First-principles data

compound & symmetry & case & experiment & method & result \\
\hline
Al4TeSeS2 & P3m1 & -0.75% uniaxial strain along [1-100] & - & HSE06+D3(BJ) & calculated band gap 0.83 eV \\
Mg$_{2}$SnGeO$_{6}$ & R3 & - & - & r²SCAN+D3(BJ) & directionally averaged hole effective mass (harmonic mean) 1.905 m_e \\
Zr3NbC4 & R-3m & -1.2% uniaxial strain along [1-100] & - & GGA-PBE & c 32.33 Å; density 6.896 g/cm³; average nearest-neighbor distance ⟨d$_{NN}$⟩ 2.296 Å; shortest bond length from C to its first coordination sphere 2.258 Å; distance from C to its farthest first-shell neighbor 2.352 Å; mean transverse strain ε$_{trans}$ 0.266 % \\
rhombohedral Sr3NiRuO6 & R-3c & - & - & PBE+U & magnetization M 0.00 μB/atom \\
Ba4Bi3 & I-43d & - & volume 41.94 Å³/atom (diffraction) & CHGNet 0.3.0 (machine-learned potential) & average volume per atom 45.1 A^3/atom \\
YGaAl$_{2}$N$_{4}$ & Pm & - & - & MACE-MPA-0 (machine-learned potential) & G$_{VRH}$ 55.69 GPa; Young's modulus (Voigt–Reuss–Hill average) 148.7 GPa \\
SnSi$_{2}$GeSe$_{8}$ & P2 & - & - & GGA-PBEsol & calculated E$_{g}$ (direct) 1.222 eV \\
Ga$_{5}$AlN$_{6}$ & R3 & ε$_{biax}$ = -1.6% in the (0001) plane & - & HSE06@PBE & calculated band gap 3.66 eV \\